Computed values

Calculations on rhombohedral InSbSeTe2 (space group No. 160) with rVV10 yield a volume of 31.5 Å³/atom.
Calculations on hexagonal Cr3Fe3Sn2 (space group No. 187) (+1% uniaxial strain along [0001]) with PET-OMat-S (machine-learned potential) yield an energy relative to the unstrained cell of 0.894 meV/atom and a uniaxial stress, positive in tension of 2.037 GPa.
With rSCAN, we obtain for monoclinic Sc2AlGaO6 (space group No. 8) (-2.4% biaxial strain in the (010) plane) a mean electron effective mass of 0.59 m_e.
Calculations on cinnabar HgTe (+1% biaxial strain in the (0001) plane) with r²SCAN (remark: without LO-TO splitting) yield a highest zone-center phonon frequency of 178 cm-1. Measurements on HgTe (zinc blende, F-43m) find a highest zone-centre phonon of 116 cm⁻¹ (film, 1.5 K, resonant Raman scattering).
Calculations on orthorhombic InGaSTe (space group No. 69) (at 4 GPa) with PET-OMat-S (machine-learned potential) yield a volume of 24.7 Å³/atom.
With MACE-MPA-0 (machine-learned potential), we obtain for tetragonal AgCuAl2S4 (space group No. 82) a shear modulus (Hill average) of 22.58 GPa, a Young's modulus (Hill average) of 60.86 GPa, an elastic constant C11 of 85.82 GPa, an elastic constant C12 of 56.87 GPa, an elastic constant C13 of 57.98 GPa and an elastic constant C33 of 82.76 GPa.
Calculations on tetragonal FePtNi6 (space group No. 123) (+1% uniaxial strain along [100]) with PBEsol yield a lattice constant c of 7.037 Å, a density of 11.22 g/cm³, a mean distance to the nearest neighbour of 2.460 Å, a shortest distance from Pt to its first shell of neighbours of 2.519 Å, a longest distance from Pt to its first shell of neighbours of 2.564 Å and a mean transverse strain of -0.364 %.
Calculations on an isolated sheet of MoReSe4 (+1% biaxial strain in its plane) with PBEsol yield a mean distance to the nearest neighbour of 2.504 Å, a height between the outermost atoms of 3.549 Å, a shortest distance from Se to its first shell of neighbours of 2.484 Å and a longest distance from Se to its first shell of neighbours of 2.583 Å.
Calculations on hcp Ru (space group No. 194) with PET-MAD-S 1.6 (machine-learned potential) yield a shear modulus (Hill average) of 153.3 GPa, a Young's modulus (Hill average) of 385.1 GPa, an elastic constant C11 of 470.8 GPa, an elastic constant C12 of 158.7 GPa, an elastic constant C13 of 137.4 GPa and an elastic constant C33 of 563.0 GPa. Experimentally, Ru (P63/mmc) has a shear modulus of 173 GPa (hcp, 298 K, annealed), a Young's modulus of 414 GPa (static), a C11 of 562.6 GPa (hcp, single crystal, 298 K), a C12 of 188 GPa, a C13 of 167.9 GPa (hcp, single crystal, 173 K) and a C33 of 624.2 GPa (hcp).
Calculations on MgPbSSe (space group P3m1) (on the lattice of MgCdSSe) with PBEsol yield a lowest optical phonon at the zone centre (negative if imaginary) of -30.13 cm⁻¹.
Calculations on monoclinic TiNbMo2N4 (space group No. 8) (at 1.5 GPa) with PBEsol yield a density of states within about 0.2 eV of the Fermi level of 0.445 states/eV per atom.
With WC, we obtain for cubic SrNbO3 (+2.4% biaxial strain in the (001) plane, other dimensions held) (remark: doubtful: it includes the strain energy of another functional's geometry) an energy relative to the unstrained cell of 39.89 meV/atom.